1. CoPt2 (space group Immm), all spins aligned parallel: PBEsol+SOC density of states within about 0.4 eV of the Fermi level 1.213 states/eV per atom, largest spin moment on one atom 1.866 μB, largest orbital moment on one atom, in size 0.066 μB
2. Ir5NiSe8 (space group F-43m): DFT-r2SCAN density of states within about 0.4 eV of the Fermi level 0.521 states/eV per atom
3. Mg4La4Li3CdIn4 (space group P-43m): DFT-r2SCAN density of states within about 0.4 eV of the Fermi level 0.420 states/eV per atom, shear modulus (Hill average) 24.13 GPa, Young's modulus (Hill average) 61.26 GPa, elastic constant C11 69.15 GPa, elastic constant C12 31.84 GPa, elastic constant C44 28.66 GPa
4. MgHf2Ni9 (space group P4/mmm), +2.4% biaxial strain in the (001) plane: BEEF-vdW density of states within about 0.4 eV of the Fermi level 0.841 states/eV per atom, spin polarisation near the Fermi level -18.85 %, largest spin moment on one atom 0.344 μB
5. Zr4Ir4Si3Ge (space group Pm): r2SCAN+rVV10 density of states within about 0.4 eV of the Fermi level 0.504 states/eV per atom
6. Sn2Ta2SSe7 (space group P3m1), +0.8% biaxial strain in the (0001) plane: DFT (LDA) density of states within about 0.4 eV of the Fermi level 0.361 states/eV per atom
7. HfTa6P4 (space group P-6m2): DFT-r2SCAN density of states within about 0.4 eV of the Fermi level 0.615 states/eV per atom
8. Hf2V6SiGe3 (space group C2), in the unit cell of Hf2Ta6SiGe3: LDA (VWN) density of states within about 0.4 eV of the Fermi level 1.067 states/eV per atom
9. La2CoPt3Ge4 (space group P-4m2), (001)-layered antiferromagnetic order: DFT-PBEsol density of states within about 0.4 eV of the Fermi level 0.553 states/eV per atom, largest spin moment on one atom 0.945 μB, energy relative to the ferromagnetic start 3.33 meV per Co atom
10. HfC12 (space group Fm-3m), on the lattice of HfB12: DFT-HSE06 density of states within about 0.4 eV of the Fermi level 0.297 states/eV per atom
11. Ir2Rh4Al3Ga3 (space group Pmmm), [100] axis strained uniaxially by +0.8%: r2SCAN+SOC (remark: doubtful: the average over energy may be far from the value at the Fermi level itself, and can even change the other way) density of states within about 0.4 eV of the Fermi level 0.337 states/eV per atom
12. MgZn2Te3 (space group P-3m1): DFT-r2SCAN density of states within about 0.4 eV of the Fermi level 0.336 states/eV per atom
13. PtIr5Al6 (space group Cmmm): DFT-r2SCAN density of states within about 0.4 eV of the Fermi level 0.241 states/eV per atom
14. gallium(III) antimonide (space group Pa-3), ε_biax = -1.6% in the (111) plane: DFT-PBEsol density of states within about 0.4 eV of the Fermi level 0.209 states/eV per atom, energy relative to the unstrained cell 4.690 meV/atom, mean in-plane stress, positive in tension -1.722 GPa
15. VAu4 (space group C2/m): optB86b-vdW density of states within about 0.4 eV of the Fermi level 0.753 states/eV per atom, largest spin moment on one atom 1.947 μB; vs expt.: VAu4 (I4/m): ordered moment 1 μB (for V, pulsed-field magnetization)
16. Hf3Pd4Si4 (space group Immm), in the unit cell of Nb3Pd4Si4: DFT-PBEsol (remark: doubtful: the average over energy may be far from the value at the Fermi level itself, and can even change the other way) density of states within about 0.4 eV of the Fermi level 0.324 states/eV per atom